DFT results

Compound  Space group  Theory  Atomic volume [Å^3/atom]  experiment
K$_2$Te  #194  DFT-LDA  34.0  K2Te (Fm-3m): volume = 46.50 Å³/atom (diffraction)
RhPt  #123  optB88-vdW  15.0  -
beta-SiC  -  PBE+D3(BJ)  10.3  volume = 10.35 Å³/atom (diffraction)
PdZnP$_4$  #7  PET-MAD-S 1.6 (machine-learned potential)  17.0  -